Computed values

Crystal & Symmetry & System & Theory & Remark & Result & expt. \\
\hline
anatase HfO$_2$ & - & - & PBE0 & - & computed lowest direct bandgap 7.063 eV & HfO2 (phase not stated): smallest direct gap = 5.9 eV \\
InN$_3$Sc$_2$ & P$\bar{3}$m1 & +0.8% (0001) biaxial strain & SevenNet-0 (machine-learned potential) & - & E$_{strain}$ 1.664 meV/atom; half-trace of the in-plane stress tensor (compression negative) 2.791 GPa & - \\
Cu$_2$IrNi$_2$ & I4/mmm & - & PET-OMat-S (machine-learned potential) & - & volume 12.1 Å3/atom & - \\
AlMo$_3$Nb$_3$Pt & R3 & uniaxial strain ∥ [0001]: -2% & DFT-PBE & - & average lateral strain 0.731 % & - \\
InGaNAs & R3m & -3% biaxial strain in the (0001) plane & DFT-PBE & - & perpendicular strain ε$_⊥$ along the (0001) normal 1.792 % & - \\
Bi$_3$Ga$_2$In & P3m1 & - & PET-MAD-S 1.6 (machine-learned potential) & - & arithmetic mean of the Voigt and Reuss shear moduli 21.89 GPa; Young's modulus E in the Hill approximation 55.28 GPa; stiffness matrix element C11 72.12 GPa; stiffness matrix element C12 24.09 GPa; stiffness matrix element C13 19.87 GPa; stiffness matrix element C33 77.92 GPa & - \\
Fe$_4$ScTa & P$\bar{6}$m2 & magnetic ordering: ferromagnetic & DFT-r2SCAN & - & net magnetization 1.26 μ_B/atom & - \\
MgZn3O4 & P3m1 & +0.5% biaxial strain in the (0001) plane & HSE06@PBE & - & computed electronic band gap 2.99 eV & Mg0.25Zn0.75O (alloy, wurtzite, P63mc): band gap = 3.8 eV (film, 300 K, optical absorption) \\
SiO2 & P212121 & -0.75% biaxial strain in the (100) plane & non-SCC DFTB (tight binding) & - & E$_{strain}$ 0.346 meV/atom; half-trace of the in-plane stress tensor (compression negative) -0.505 GPa & - \\
CsF$_{13}$P$_4$ & I$\bar{4}$ & uniaxial ε_[001] = -2.25%, ε$_⊥$ = 0 & HSE06@PBE & - & computed electronic band gap 6.26 eV & - \\
SnSi4Ge5 & I-4m2 & - & DFT-PBE & - & heat of formation 0.06 eV per atom & - \\
Fe2CoNi & Pmmm & +2% biaxial strain in the (001) plane & DFT (LDA) & - & net magnetization 1.27 μ_B/atom & - \\
AlC$_2$Nb$_3$ & P6$_3$/mmc & - & DFT-r2SCAN & - & volumetric mass density 6.787 g/cc; ⟨d$_{NN}$⟩ 2.306 Å; a 3.116 Å; cell parameter along the c axis 19.19 Å; first-shell ⟨d⟩ at the Nb site 2.208 Å & - \\
KAuS & Cmcm & -2.4% uniaxial strain along [001] & AM05 & - & electron band mass 0.49 m_e & - \\
WMoSe6 & P4/mmm & - & DFT-PBE & - & volumetric mass density 5.176 g/cc; ⟨d$_{NN}$⟩ 2.467 Å; a 6.994 Å; cell parameter along the c axis 4.942 Å; average distance from the Se site to its 2 nearest neighbors 2.472 Å & - \\
S$_4$Tl$_2$ZnZr & C2/m & - & HSE06@PBE & - & computed lowest direct bandgap 2.003 eV & - \\
1T-PtSe$_2$ & P$\bar{3}$m1 & - & PBE+D3(BJ) & - & average DOS within approximately ±0.2 eV of the Fermi level 0.245 states/eV per atom; mean Fermi velocity ⟨v$_F$⟩ 4.599 10⁵ m/s & - \\
ordered Cs$_{0.5}$Rb$_{0.5}$Cl$_4$ & Pc & (100)-plane biaxial strain: +1.5%, cell clamped out of plane & HSE06@PBE & - & computed electronic band gap 3.88 eV & - \\
ordered Ga$_{2.5}$Al$_{0.5}$N$_2$P & Cm & -1% (001) biaxial strain & DFT-PBE & - & longest Ga bond length in the first coordination shell 2.323 Å; perpendicular strain ε$_⊥$ along the (001) normal 0.723 % & - \\
anatase-type O$_2$Zr & - & - & DFT (LDA) & doubtful: it includes the strain energy of another functional's geometry & heat of formation -3.74 eV per atom & O2Zr (phase not stated): formation enthalpy = -1100.6 kJ/mol (298 K) \\
BaGa2HfO6 & I-42m & - & DFT-PBE & - & orientationally averaged effective hole mass (harmonic average) 1.024 m_e & - \\
Co$_4$NiRh & P3m1 & - & PET-OMat-S (machine-learned potential) & - & stiffness matrix element C44 87.10 GPa; polycrystalline Poisson's ratio ν (Hill average) 0.261; longitudinal sound velocity v$_l$ (polycrystalline) 5.785 km s⁻¹; polycrystalline transverse sound velocity 3.292 km s⁻¹; elastic-constant Debye temperature T$_D$ 481.8 K & - \\
Cl$_4$CoLi$_2$ & Cmmm & - & DFT-PBEsol & - & largest local magnetic moment (spin contribution) 2.445 μB & ordered moment = 2.19 μB (low temperature orthorhombic, for Co, 3.5 K, neutron powder diffraction) \\
HfS$_2$Se$_6$Sn$_3$ & - & nanosheet, biaxially strained in plane by -1.5% & DFT-r2SCAN & - & E$_{strain}$ 5.364 meV/atom; average in-plane stress σ$_{2D}$ (+ tensile, − compressive) -1.385 N/m & - \\
ordered Sn$_{0.5}$Ge$_{0.5}$Se & Pmn2$_1$ & +0.8% (010) biaxial strain & rev-vdW-DF2 & - & a 4.065 Å; unit-cell parameter b 11.24 Å; cell parameter along the c axis 4.488 Å; volumetric mass density 5.659 g/cc; ⟨d$_{NN}$⟩ 2.686 Å; distance from germanium to the closest atom in its first coordination shell 2.584 Å & - \\
MgZn5Se3Te3 & P3m1 & - & PBE+U & - & volume 26.7 Å3/atom & - \\
HfO$_4$Sn & P$\bar{4}$2$_1$m & uniaxial strain ∥ [110]: +1.5% & DFT-r2SCAN & - & electron band mass 0.42 m_e & - \\
N$_8$Si$_5$Zr & Pm & - & HSE06@PBE & - & computed electronic band gap 4.16 eV & - \\
AlAsNiPt & Pmn2$_1$ & - & DFT-PBE & - & a 3.703 Å; unit-cell parameter b 5.554 Å; cell parameter along the c axis 5.914 Å; volumetric mass density 9.713 g/cc; ⟨d$_{NN}$⟩ 2.464 Å; distance from arsenic to the closest atom in its first coordination shell 2.441 Å & - \\
Ge$_2$Na$_2$Se$_5$ & Cmcm & uniaxial strain ∥ [010]: -0.8% & DFT-HSE06 & - & computed lowest direct bandgap 2.689 eV & - \\
D022 Al$_3$Ti & I4/mmm & - & DFT-PBEsol & - & average DOS within approximately ±0.2 eV of the Fermi level 0.444 states/eV per atom; mean Fermi velocity ⟨v$_F$⟩ 4.563 10⁵ m/s & - \\
HfSSe & P3m1 & +1.5% (0001) biaxial strain & PBE+D3(BJ) & - & a 3.714 Å; cell parameter along the c axis 5.876 Å; volumetric mass density 6.848 g/cc; ⟨d$_{NN}$⟩ 2.595 Å; distance from hafnium to the closest atom in its first coordination shell 2.551 Å; longest Hf bond length in the first coordination shell 2.683 Å & - \\